First-principles data

crystal	space group	functional	volume [Å³ per atom]	experimental value
monoclinic BiVO₈Se₂	P2₁/c	rVV10	14	volume = 13.71 Å³/atom (293 K, diffraction)
Ag3PO4	P-43n	revPBE	15	volume = 13.68 Å³/atom (diffraction)
rutile-type iridium dioxide	-	HSE06	11	volume = 10.68 Å³/atom (diffraction)
α-sodium iridate	-	HSE06+D3	11	-
aluminate sodalite WAl₆Ca₄O₁₆	I-43m	LDA	15	volume = 14.85 Å³/atom (diffraction)
tetragonal bismuth chloride oxide	P4/nmm	optB88-vdW	19	volume = 18.52 Å³/atom (diffraction)
rhombohedral manganese phosphorus triselenide	R-3	r2SCAN	25	-
rock-salt CaS	Fm-3m	vdW-DF3-opt2	22	volume = 23.03 Å³/atom (diffraction)
langbeinite-type thallium cadmium sulfate	-	rVV10	15	volume = 14.69 Å³/atom (diffraction)
zircon-type scandium orthophosphate	-	optB88-vdW	11	volume = 10.43 Å³/atom (diffraction)
MnP-type platinum monogermanide	-	PBEsol	16	volume = 16.14 Å³/atom (diffraction)
γ-copper iodide	-	r2SCAN0	28	volume = 27.74 Å³/atom (diffraction)
δ-tungsten carbide	-	PBE0	10	volume = 10.32 Å³/atom (diffraction)
monoclinic barium azide	P2₁/m	revPBE+D3	17	-
cubic Cr₂₃C₆	Fm-3m	optB88-vdW	10	volume = 10.41 Å³/atom (diffraction)
LiGaSe2	Pna21	vdW-DF2	26	volume = 22.98 Å³/atom (diffraction)
wurtzite MgTe	P63mc	r2SCAN+D3	33	volume = 33.00 Å³/atom (diffraction)
C49 zirconium disilicide	-	r2SCAN+rVV10	17	volume = 16.79 Å³/atom (diffraction)
zinc-blende AlAs	F-43m	r2SCAN+D3	23	volume = 22.67 Å³/atom (diffraction)
monoclinic KSi₂P₃	C2/c	r2SCANh	23	volume = 22.44 Å³/atom (296 K, diffraction)
orthorhombic mercuric sulfate	Pmn2₁	revTPSS	13	volume = 12.65 Å³/atom (diffraction)
orthorhombic LuPrSe₃	Cmcm	BEEF-vdW	27	volume = 25.67 Å³/atom (193 K, diffraction)
Heusler GaHfPd₂	-	PBE+D3	16	-
monoclinic V₂NaO₄	C2/c	r2SCAN0	12	volume = 11.58 Å³/atom (293 K, diffraction)
C15 TaCo2	Fd-3m	rVV10	13	volume = 12.59 Å³/atom (diffraction)
dimorphite (tetraarsenic trisulfide)	-	r2SCAN+D4	27	volume = 26.28 Å³/atom (diffraction)
Heusler GaTiNi₂	-	PBE	13	volume = 12.71 Å³/atom (diffraction)
B20 AlPt	P2₁3	optB86b-vdW	15	-
Heusler AlTaNi₂	-	LAK	14	-
alpha-manganese molybdate	C2/m	PBEsol	14	volume = 14.23 Å³/atom (diffraction)
avicennite (thallic oxide)	-	r2SCANh	15	volume = 14.62 Å³/atom (diffraction)
rhombohedral cadmium(II) chloride	R-3m	r2SCAN-L	26	volume = 24.94 Å³/atom (diffraction)